Simulation summary

FeLa₄Sb₂S₁₀ in Pbcm by PBE0 → enthalpy of formation -1.64 eV per atom
chalcopyrite CdGeAs2 in I-42d by vdW-DF3-opt2 → enthalpy of formation -0.06 eV per atom [experimental value: formation enthalpy = -64.8 kJ/mol, or -0.168 eV/atom]
cubic double perovskite WMgBa₂O₆ by vdW-DF3-opt2 → enthalpy of formation -3.00 eV per atom
Na2WO4 in Fd-3m by GGA-PBE → enthalpy of formation -2.17 eV per atom [experimental value: formation enthalpy = -1545 kJ/mol (reaction calorimetry)]
spinel Cr₂FeO₄ by revTPSS → enthalpy of formation -1.74 eV per atom [experimental value: formation enthalpy = -1444.7 kJ/mol, or -2.139 eV/atom (chromite, 298 K)]
orthorhombic Sb2Se3 in Pnma by r2SCAN0 → enthalpy of formation -0.28 eV per atom [experimental value: formation enthalpy = -127.7 kJ/mol (298 K)]
CaAlSiN3 in Cc by PBE0 → enthalpy of formation -1.40 eV per atom
vacancy-ordered double perovskite SnCs₂Br₆ in Fm-3m by optB86b-vdW → enthalpy of formation -1.31 eV per atom
blue gold (In₂Au) by PBE+D3 → enthalpy of formation -0.20 eV per atom [experimental value: formation enthalpy = -18 kcal/mol (298.15 K)]
wolframite-type WMnO₄ by r2SCAN+D3 (remark: D3 may have made this false) → enthalpy of formation -2.33 eV per atom [experimental value: formation enthalpy = -1305 kJ/mol (monoclinic, 298 K)]
ZrSeS in P3m1 by r²SCAN → enthalpy of formation -1.69 eV per atom
AlI3 in P21/c by r2SCAN+rVV10 → enthalpy of formation -0.74 eV per atom [experimental value: formation enthalpy = -313.8 kJ/mol (298 K)]